With HSE06, we obtain for SnV5 in Cmmm a calculated band gap of 0.00 eV.
Calculations on Hf2PTe2 in R-3m (on the lattice of Hf2PSe2) with HSE06+D3(BJ) yield a calculated band gap of 0.00 eV.
Calculations on PbO2 in I4/m (-1.5% uniaxial strain along [110]) with DSH+SOC yield a calculated band gap of 2.27 eV. As measured, unstrained PbO2 (β, P42/mnm) has an optical gap of 1.7 eV.
With HSE06, we obtain for Th2NAsO in P3m1 (under biaxial strain of +0.5% in the (0001) plane) a calculated band gap of 1.56 eV.
With WC, we obtain for Mg2Si2P3Sb in C2 a calculated band gap of 0.91 eV.
With LDA, we obtain for Al3Ir2Lu in P6/mmm a calculated band gap of 0.00 eV.
With HSE06, we obtain for IGZO in R3m (under biaxial strain of +1% in the (10-10) plane) a calculated band gap of 2.86 eV. As measured, unstrained InGaZnO4 (phase not stated) has a band gap of 3.4 eV.
Calculations on Ni2LaSrSb2 in P-3m1 with HSE06 yield a calculated band gap of 0.00 eV.
Calculations on Nb3TaAs4O4 in Cm with HSE06 yield a calculated band gap of 0.00 eV.
Calculations on anatase-type zirconium oxide in I41/amd (+2.4% (110) biaxial strain, out-of-plane dimension fixed) with CAM-B3LYP yield a calculated band gap of 8.64 eV. Measurements on ZrO2 (phase not stated) find a band gap of 5.8 eV (gate oxide).
With HSE06, we obtain for ZnK2GeCl6 in R3 (under biaxial strain of -1.5% in the (10-10) plane) a calculated band gap of 4.84 eV.
With DD-RSH-CAM, we obtain for InBN2 in P-4m2 a calculated band gap of 1.98 eV.
Calculations on Ga2MgS3Se in P1 with r2SCANh yield a calculated band gap of 3.70 eV.
With LDA, we obtain for InCuNi2 in I-4m2 a calculated band gap of 0.00 eV.
Calculations on Co2MnY2 in Immm with PBEsol+DMFT yield a calculated band gap of 0.00 eV.
Calculations on Bi3Ga2In in I-4m2 (in the InGa2Sb3 lattice) with revTPSS yield a calculated band gap of 0.00 eV.
With GW (G0W0 from PBE), we obtain for Ga2Tl2S3Te in P3m1 (at a pressure of 1 GPa) a calculated band gap of 0.28 eV.
Calculations on Sn5Mg in P-6m2 with PBEsol yield a calculated band gap of 0.00 eV.
With AM05, we obtain for scheelite-type yttrium orthovanadate in I41/a a calculated band gap of 2.75 eV. When YVO4 (I41/amd) is measured, the band gap is 3.8 eV.
With HSE06, we obtain for HfBa6O8 in Fm-3m a calculated band gap of 3.83 eV.
With HSE06, we obtain for Ga3InP2As2 in P3m1 (at a pressure of 2 GPa) a calculated band gap of 1.44 eV.
Calculations on V2RbCsN4 in F-43m with LDA yield a calculated band gap of 0.56 eV.
With r2SCAN, we obtain for L12 Pd3Fe in Pm-3m (+4.5% (110) biaxial strain, out-of-plane dimension fixed) a calculated band gap of 0.00 eV. In experiments on unstrained Pd3Fe (Pm-3m), the band gap is 0 eV (a metal, no gap).
Calculations on BaIn2O4 in P6322 with TASK yield a calculated band gap of 2.79 eV. When BaIn2O4 (monoclinic, P21/c) is measured, the band gap is 2.8 eV (powder, diffuse reflectance).
With PBEsol0+SOC, we obtain for Cd2RbCsP2 in P4mm a calculated band gap of 1.78 eV.
With r2SCAN, we obtain for Al2GaNAs2 in Cm a calculated band gap of 0.00 eV.
Calculations on Sn3NO4F3 in R3 (at 2.5 GPa) with vdW-DF3-opt2 yield a calculated band gap of 1.35 eV.
Calculations on In2Al3GaAs4P2 in Cm with HSE06 yield a calculated band gap of 1.39 eV.
Calculations on chalcopyrite lithium selenogallate with HISS+SOC yield a calculated band gap of 3.59 eV. As measured, it has a band gap of 3.4 eV (powder, optical band gap).
With N12-SX, we obtain for LiNbOsSn in F-43m a calculated band gap of 0.96 eV.
Calculations on Cr3Nb in Immm (in the VCr3 lattice) with LDA yield a calculated band gap of 0.00 eV.
With HSE12s, we obtain for 3R-niobium diselenide in R3m a calculated band gap of 0.00 eV. Experiment gives NbSe2 (trigonal prismatic polymorph) a band gap of 0 eV (a metal, no gap).